Computed values

Q: What does r²SCAN give for ScAgC (I4mm)?
A: The magnetization M is 0.00 Bohr magnetons per atom.

Q: What does r2SCAN+rVV10 give for MoSnO₅ (No. 119)?
A: The theoretical Eg is 2.66 eV.

Task: estimate the r2SCAN+rVV10 result for PdCo₆Mg₄As₆ (No. 229).
Answer: bulk modulus B 124 GPa

Q: What does r²SCAN give for Sr9Ni3O14 (Pmmm)?
A: The crystal density is 5.34 g/cm3, the ΔE vs. competing phases is 15 meV atom⁻¹, the crystal binding energy relative to isolated atoms is 5.13 eV/atom and the density of states at the Fermi energy is 0.10 per eV per atom.

Q: What does r2SCAN+rVV10 give for TaSc₂FeS₆ (No. 156)?
A: The maximum magnetic moment on an individual atom is 3.36 Bohr magnetons, the μ_0M_s is 0.00 T and the energy gain of the FM state over the most stable alternative spin configuration is -12 meV per magnetic atom.

Q: What does r2SCAN+U give for AlNiO₂ (No. 11)?
A: The maximum magnetic moment on an individual atom is 0.96 Bohr magnetons, the μ_0M_s is 0.00 T and the energy gain of the FM state over the most stable alternative spin configuration is -26 meV per magnetic atom.

Q: What does r2SCAN+rVV10 give for InOF (No. 11)?
A: The volume per atom is 12.5 Å3/atom.
Measurements on InOF (Fddd) find a volume of 12.48 Å³/atom (diffraction).

Q: What does r²SCAN give for Fr₂Te (No. 225)?
A: The magnetization M is 0.00 Bohr magnetons per atom.

Task: estimate the r²SCAN result for Co₅Ge (No. 155).
Answer: maximum magnetic moment on an individual atom 1.83 Bohr magnetons, μ_0M_s 1.45 T, magnitude of the spin polarization at the Fermi level 69 % and energy gain of the FM state over the most stable alternative spin configuration 73 meV per magnetic atom

Task: estimate the r²SCAN result for the (001) face of MnCuRbSe₂ (No. 119).
Answer: surface energy σ 0.31 J m-2

Task: estimate the r2SCAN+rVV10 result for Mo₂YCsO₈ (No. 49).
Answer: crystal density 4.77 g/cm3, ΔE vs. competing phases -53 meV atom⁻¹ and crystal binding energy relative to isolated atoms 6.01 eV/atom

Q: What does r²SCAN give for Ta₅B₂As (No. 140)?
A: The crystal density is 14.79 g/cm3, the ΔE vs. competing phases is -52 meV atom⁻¹, the crystal binding energy relative to isolated atoms is 7.58 eV/atom and the density of states at the Fermi energy is 0.20 per eV per atom.

Task: estimate the r²SCAN result for Zr₇C₂ (No. 194).
Answer: volume per atom 19.4 Å3/atom

Task: estimate the r2SCAN+U result for ZrV2O6 (Aea2) (remark: the magnetic order is undecided).
Answer: magnetization M 0.22 Bohr magnetons per atom

Task: estimate the r2SCAN+rVV10 result for SnB₆Se₈ (No. 164).
Answer: ΔHf -0.24 eV/atom

Q: What does r2SCAN+rVV10 give for SnSc₂Au₂S₄ (No. 164)?
A: The volume per atom is 20.9 Å3/atom.

Task: estimate the r²SCAN result for Hf₃SiC₂ (No. 194).
Answer: magnetization M 0.00 Bohr magnetons per atom

Q: What does r²SCAN give for the (103) face of WTa₃ (No. 123)?
A: The surface energy σ is 2.92 J m-2.

Task: estimate the r2SCANh result for CrNa₃F₅ (No. 8).
Answer: theoretical Eg 3.03 eV

Q: What does r²SCAN give for Ti4MoN4 (I4/m)?
A: The magnetization M is 0.00 Bohr magnetons per atom.

Task: estimate the r²SCAN result for Th₄La₂O₁₁ (No. 8).
Answer: ΔHf -4.02 eV/atom

Task: estimate the r²SCAN result for DyMn2Co3 (P6/mmm).
Answer: volume per atom 14.9 Å3/atom

Task: estimate the r2SCAN+U result for Rh₄Fe₃MnO₁₂ (No. 187).
Answer: energy gain ΔE of the lowest spin order identified, collinear or noncollinear, vs. the candidate's own order 19.6 meV per magnetic atom, stabilisation energy of non-collinear magnetic order at fixed crystal structure 20.9 meV per magnetic atom, ∠(Si, Sj) for the closest spins that are neither parallel nor antiparallel 120 deg, noncollinear (NCL) energy gain ΔE vs. the lowest collinear (CL) state 18.6 meV per magnetic atom, energy lowering from the most stable planar or collinear to a non-coplanar spin structure 0.0 meV per magnetic atom and ΔE = E(FM) − E(lowest order, noncollinear included) 218 meV per magnetic atom

Task: estimate the r2SCAN+rVV10 result for InPd₃As₃ (No. 194).
Answer: magnetization M 0.00 Bohr magnetons per atom

Task: estimate the r²SCAN result for Sc₃N (No. 164) (remark: the magnetic order is undecided).
Answer: maximum magnetic moment on an individual atom 0.56 Bohr magnetons, μ_0M_s 0.11 T, magnitude of the spin polarization at the Fermi level 31 % and energy gain of the FM state over the most stable alternative spin configuration -3 meV per magnetic atom

Task: estimate the r2SCAN+U+rVV10 result for W₂NiO₇ (No. 2).
Answer: maximum magnetic moment on an individual atom 1.70 Bohr magnetons, μ_0M_s 0.00 T and energy gain of the FM state over the most stable alternative spin configuration -6 meV per magnetic atom

Q: What does r²SCAN give for WAl₂O₅ (No. 123)?
A: The ΔHf is -2.64 eV/atom.

Q: What does r2SCAN+rVV10 give for InC (No. 27)?
A: The ΔHf is 0.02 eV/atom.

Task: estimate the r²SCAN result for In₂BaSe₄ (No. 62).
Answer: crystal density 5.96 g/cm3 and crystal binding energy relative to isolated atoms 3.62 eV/atom

Task: estimate the r2SCAN+rVV10 result for NbAgS₂ (No. 186).
Answer: magnetization M 0.00 Bohr magnetons per atom

Q: What does r²SCAN give for Gd₂KCl₄ (No. 12)?
A: The maximum magnetic moment on an individual atom is 7.19 Bohr magnetons, the μ_0M_s is 0.00 T and the energy gain of the FM state over the most stable alternative spin configuration is -66 meV per magnetic atom.

Task: estimate the r2SCAN+U result for Mo₅Os₃Na₃O₂₄ (No. 146).
Answer: ΔHf -1.74 eV/atom